Computed values

| Crystal | Space group | Case | Theory | Volume [Å3/atom] | experimental value |
|---|---|---|---|---|---|
| ordered Mg0.25Zn0.75Te | I-42m, #121 | - | HSEsol | 29.2 | - |
| Mo5Au4O17 | P-1, #2 | spin-restricted | DFT-HSE06 | 16.5 | - |
| Tb14Pb3Se24 | C2, #5 | - | r2SCAN+rVV10 | 24.5 | - |
| ZnMg2P2 | P3m1, #156 | - | r2SCAN+rVV10 | 18.1 | - |
| CaSr3N2Cl2 | Cm, #8 | - | optB86b-vdW | 21.7 | - |
| La4Pt3 | R-3c | - | DFT-r2SCAN | 27.9 | - |
| FeAs2O6 | P-31m | - | DFT-r2SCAN | 10.1 | - |
| ZrCuKTe3 | Cmcm, #63 | - | DFT-r2SCAN | 29.8 | - |
| nickel niobate | C2/c, #15 | - | r2SCAN+U | 14.7 | NiNb2O6 (Pbcn): volume 11.09 Å³/atom (diffraction) |
| BaY2CoO5 | P21/c | - | r2SCAN+U | 13.8 | BaY2CoO5 (Pnma): volume 13.78 Å³/atom (diffraction) |
| Zn2AlO2N | Cmc21 | - | HSEsol | 11.1 | - |
| HgNiLa | Cmcm, #63 | - | DFT-r2SCAN | 22.7 | - |
| InBa | Cmcm, #63 | - | r2SCAN+rVV10 | 40.6 | - |
| ordered GeSe0.25S0.75 | P-1, #2 | - | r2SCAN+D4 | 22.0 | - |
| BiSbTe3 | Pnma, #62 | - | DFT-r2SCAN | 36.4 | - |
| Hg5Pb | Pmmn | - | DFT-PBEsol | 24.5 | - |
| AlInCu2S4 | I-4, #82 | - | r2SCAN+rVV10 | 19.5 | - |
| ZnSr2Li2 | Immm, #71 | - | r2SCAN+rVV10 | 30.2 | - |
| Ga7Ni3 | Im-3m, #229 | - | DFT-r2SCAN | 14.6 | - |
| vanadium oxydifluoride | Cc, #9 | - | r2SCAN+U | 12.3 | - |
| CdRu3Nb2 | P-3m1, #164 | - | DFT-r2SCAN | 15.8 | - |
| ordered Hf0.75Zr0.25O2 | I-42m, #121 | - | DFT-r2SCAN | 11.2 | - |
| Ba5Bi2O2 | C2/m | - | r2SCAN+rVV10 | 39.9 | - |
| CaAs2P | P-1, #2 | - | DFT-HSE06 | 22.3 | - |